PtPb2 in Fm-3m, with the lattice vectors of PtIn2 by LDA+SOC -> lowest optical phonon at the zone centre (negative if imaginary) 134.7 cm⁻¹
Hf2V3Co in R-3m by MS0 -> density of states within about 0.2 eV of the Fermi level 0.733 states/eV per atom
ZrZn in P4/mmm by DFT (LDA) (remark: doubtful) -> mean Fermi velocity 3.098 10⁵ m/s
HfAuCuZn in F-43m by DFT-PBEsol (remark: without LO-TO splitting) -> highest zone-center phonon frequency 155 cm⁻¹
ZrReS4 in Cm by DFT-r2SCAN -> calculated band gap 0.00 eV
L12 NiAu3 by OFR2 -> density of states within about 0.2 eV of the Fermi level 0.741 states/eV per atom, energy relative to the P4/mmm structure 54.56 meV/atom
Ti2V2CN3 in Imm2 by DFT-PBEsol -> volume 9.0 Å³ per atom
3R-MoSe2 in R3m by PET-MAD-S 1.6+D3(BJ) (machine-learned potential) -> mean lattice thermal conductivity at 300 K 41.26 W/(m K), lattice thermal conductivity across the c axis at 300 K 60.73 W/(m K), lattice thermal conductivity along the c axis at 300 K 2.320 W/(m K), mean lattice thermal conductivity at 300 K with a single isotope of each element 45.74 W/(m K) [experiment: MoSe2 (P63/mmc): thermal conductivity = 30 W/(m K) (in the basal plane, 295 K, frequency-domain magneto-optical Kerr effect), thermal conductivity = 35 W/(m K) (in the basal plane, 295 K, time-domain thermoreflectance), thermal conductivity = 2.5 W/(m K) (along c, 295 K, time-domain thermoreflectance)]
LiCuInAlTe2S2 in P1 by DFT-HSE06 -> mean distance from S to its 4 nearest neighbours 2.396 Å
AgAlTe2 in Pmn21, -0.8% biaxial strain in the (100) plane by PET-OMat-S (machine-learned potential) (remark: without LO-TO splitting) -> highest zone-center phonon frequency 338 cm⁻¹
Al2Sn2Se3S in Fmm2 by DFT-HSE06 -> formation energy -0.69 eV per atom
Hg3In3As2PSe3 in Cm, biaxial ε_∥ = +4.5%, (010) plane by r2SCAN+D3(BJ)-ATM -> volume 29.7 Å³ per atom
rhombohedral ScCuO2, biaxial ε_∥ = +1.5%, (11-20) plane by rigid-ion Morse (force field) (remark: without LO-TO splitting) -> highest zone-center phonon frequency 768 cm⁻¹
HgAl4As4Se in R3m by DFT-r2SCAN -> mean electron effective mass 0.13 electron masses
B2AsSb in P-4m2, -2.25% [001] uniaxial strain by PBEsol+D3 -> calculated band gap 0.62 eV
MgCd3Te4 in Pmm2 by PET-OMat-S (machine-learned potential) -> lowest optical phonon at the zone centre (negative if imaginary) 32.05 cm⁻¹